Task: estimate the DFT-HSE06 result for Sn4Ga2Sr (Cm).
Answer: formation energy -0.25 eV/atom

Task: estimate the PBEsol with the coupling to phonons result for Al2Sr3Si4 (P-3m1).
Answer: Sommerfeld coefficient γ 13.66 mJ/(mol K²)

Task: estimate the r2SCAN+rVV10 result for SrY2Se4 (P2/m).
Answer: electron mass in the lightest direction 0.30 mₑ, electron mass in the heaviest direction 3.07 mₑ, density-of-states mass of the electrons 0.66 mₑ, electrons' distance to the next band at their edge 1.50 eV, electrons' least distance to the next band, among the states near their edge 1.39 eV and hole mass in the lightest direction 0.42 mₑ

Q: What does DFT-r2SCAN give for BaZrB2O6 (R-3)?
A: The highest vibration at Γ, without the longitudinal shift is 1254 cm⁻¹, the strongest Raman line between 120 and 400 cm⁻¹ is 369 cm⁻¹, the scattering efficiency of the strongest Raman line between 120 and 400 cm⁻¹ is 73.1 10⁻⁹ per cm and steradian, the scattering efficiency of all the Raman lines between 120 and 400 cm⁻¹, longitudinal ones aside is 165.2 10⁻⁹ per cm and steradian and the share of the strongest Raman line between 120 and 400 cm⁻¹ in the spectrum's area is 31 %.

Task: estimate the r2SCAN, from the Fermi surface result for L21 AlTiCo2.
Answer: mean plasma frequency 3.93 eV

Q: What does anisotropic Eliashberg theory in PBEsol give for Ba2Rh3Cd (R-3m)?
A: The superconducting temperature by anisotropic Eliashberg theory is 1.5 K.

Task: estimate the DFT-HSE06 result for InBF4 (Cmcm).
Answer: computed least direct gap 5.46 eV

Task: estimate the r2SCAN+rVV10 result for Ta2BiTeSe3 (R3m).
Answer: formation energy -0.66 eV/atom

Q: What does DFT-r2SCAN give for PdP2 (C2/c)?
A: The magnetic moment is 0.00 μB/atom.

Task: estimate the DFT-HSE06 result for BiBr3 (C2/m).
Answer: computed least direct gap 3.49 eV

Task: estimate the r2SCAN+rVV10 result for ThPb2S4 (I-42d) (remark: without LO-TO splitting).
Answer: highest zone-center phonon 295 cm-1

Q: What does PBEsol, for the best-conducting or the mean polarisation give for BaPtBi (P213) (wavelength: 633, thickness: 10)?
A: The energy of the lowest plasmon for the best-conducting or the mean polarisation is 10.53 eV.

Q: What does r2SCAN+rVV10 give for Mo4CsS8 (P-1)?
A: The density is 4.04 g/cm³, the energy above competing phases is 54 meV/atom, the cohesive energy is 4.79 eV/atom and the states at Fermi level is 0.16 per eV per atom.

Q: What does DFT-r2SCAN give for Heusler MnRu2Sb?
A: The density is 10.51 g/cm³, the energy above competing phases is -72 meV/atom, the cohesive energy is 4.83 eV/atom and the states at Fermi level is 0.41 per eV per atom.

Task: estimate the r2SCAN+U result for InCoO3 (R3c) (nonmagnetic calculation).
Answer: bulk modulus 196 GPa

Task: estimate the DFT-r2SCAN result for Zn4Th (I4/mmm).
Answer: volume 18.5 Å³/atom
Experiment gives Zn4Th (I4/mmm) a volume of 18.91 Å³/atom (diffraction).

Task: estimate the DFT-r2SCAN result for PdTa5Hf2 (P4/mmm).
Answer: volume 18.4 Å³/atom

Q: What does DFT-r2SCAN give for BaGe2 (P-3m1)?
A: The share of sunlight that a flat surface absorbs is 55 %, the plasmonic quality −ε1/ε2 at 555 nm is 0.00, the reflectance at 555 nm is 45 %, the transmittance of daylight through a film 10 nm thick is 26 %, the contrast of the reflectance between polarisations at 555 nm is 5 points and the ratio of the second-greatest to the greatest of the three principal plasma energies is 1.

Q: What does r2SCAN+rVV10 give for Ge2TeSe (R3m)?
A: The formation energy is -0.14 eV/atom.

Q: What does DFT-r2SCAN give for CsZrAu4 (P6/mmm)?
A: The magnetic moment is 0.00 μB/atom.

Q: What does DD-r2SCANH with spin-orbit coupling give for MgTeO4 (P2/c)?
A: The computed band gap is 5.27 eV.

Q: What does DFT-r2SCAN give for MnTc3Zr2 (R-3m)?
A: The largest atomic moment is 3.35 μB, the magnetisation is 0.39 T, the size of the spin polarisation at Fermi level is 2 % and the lead of parallel spins over the best other order is 35 meV per magnetic atom.

Q: What does anisotropic Eliashberg theory in PBEsol give for NaZnSb (P4/nmm)?
A: The superconducting temperature by anisotropic Eliashberg theory is 1.9 K.

Q: What does PBEsol, Reuss's bound at 300 K give for Hf2BN (R-3m)?
A: The Reuss bulk modulus at 300 K by PBEsol is 225 GPa.